crystal  space group  system  theory  remark  result  experimental value
B3 aluminium phosphide  -  ε_biax = +2.4% in the (110) plane, all other strains zero  DFT (PBE)  without LO-TO splitting  highest Γ-point phonon frequency 408 cm^-1  unstrained AlP (zincblende, F-43m): zone-centre TO phonon = 54.62 meV, or 440.5 cm⁻¹ (300 K)
HfZr5Au2Ag  Fmm2  +4.5% biaxial strain in the (001) plane  MACE-MPA-0 (machine-learned potential)  -  atomic volume 21.1 A^3/atom  -
In2AlPAs2  P3m1  -  DFT (PBEsol)  -  atomic volume 25.4 A^3/atom  -
CaGe₄LaPd₄  C2/m  +1.5% strain applied along the [010] axis  PET-OMat-S (machine-learned potential)  -  total energy per atom referenced to zero strain 1.075 meV/atom; σ (uniaxial, tension positive) 1.181 GPa  -
gallium(III) phosphide  F4̄3m  fixed InP cell  DFT-LDA  without LO-TO splitting  highest Γ-point phonon frequency 269 cm^-1  unstrained GaP (zinc blende, F-43m): highest zone-centre phonon = 367.3 cm⁻¹ (300 K, Raman scattering)
Hf2GeSiO8  I-4m2  -  DFT (PBE)  -  average electron effective mass 0.56 m_0  -
ordered Zr₀.₂₅Hf₀.₂₅Ti₀.₅Si  Pmmm  -  DFT (PBEsol)  -  atomic volume 15.7 A^3/atom  -
Cu₃GeTe  Pmmm  -  PET-OMAD-S (machine-learned potential)  without LO-TO splitting  highest Γ-point phonon frequency 301 cm^-1  -